Calculated properties

We ran r²SCAN on CsKScBiTe$_{4}$ (P2/m, No. 10) and found that its volume is 37.1 Å³ per atom. We ran r²SCAN on stannite Cu$_{2}$CdGeSe$_{4}$ (ε_[100] = -0.8%, uniaxial) and found that its volume is 23.1 Å³ per atom. We ran GGA-PBEsol on Hf$_{2}$ZrNbN$_{4}$ (Pmmm, No. 47) and found that its volume is 11.3 Å³ per atom. When CsGeSb (P3m1, No. 156) is calculated with MACE-MPA-0 (machine-learned potential), the volume is 35.9 Å³ per atom. We ran r²SCAN+SOC on Zn$_{3}$Se$_{2}$Te (P3m1, No. 156) and found that its volume is 24.7 Å³ per atom. We ran r²SCAN on B2 CoGa (Pm$\bar{3}$m, No. 221) ((111) in-plane biaxial strain of +1%) and found that its volume is 11.7 Å³ per atom. As measured, unstrained CoGa (Pm-3m) has a volume of 11.98 Å³/atom (diffraction). When zinc-blende CdO (P = 9 GPa) is calculated with PET-OMat-S (machine-learned potential), the volume is 15.8 Å³ per atom. In experiments on CdO (Fm-3m) at ambient pressure, the volume is 12.94 Å³/atom (diffraction). When Pd$_{2}$GeSi (P4mm, No. 99) is calculated with DFT-LDA, the volume is 14.5 Å³ per atom. We ran TPSS on FeSi (Pm-3m) and found that its volume is 10.2 Å³ per atom. When Sc$_{4}$Co (P$\bar{1}$, No. 2) is calculated with r²SCAN+rVV10, the volume is 20.7 Å³ per atom. We ran r²SCAN on InAlB$_{2}$P$_{4}$ (Pmm2, No. 25) (P = 10 GPa) and found that its volume is 15.6 Å³ per atom. We ran r²SCAN+D3(BJ) on SrAs$_{3}$ (C2/m, No. 12) and found that its volume is 25.4 Å³ per atom. We ran HSE on GaAl$_{3}$Sb$_{4}$ (Pmm2, No. 25) and found that its volume is 29.3 Å³ per atom. We ran GGA-PBEsol on NiPt$_{4}$ (C2/m, No. 12) and found that its volume is 14.3 Å³ per atom. We ran PET-MAD-S 1.6 (machine-learned potential) on KMg4P3 (R-3m) and found that its volume is 23.2 Å³ per atom. We ran DFT-LDA on Na$_{2}$LiTaS$_{4}$ (P$\bar{4}$2m, No. 111) (ε_[100] = +1%, uniaxial) and found that its volume is 33.6 Å³ per atom.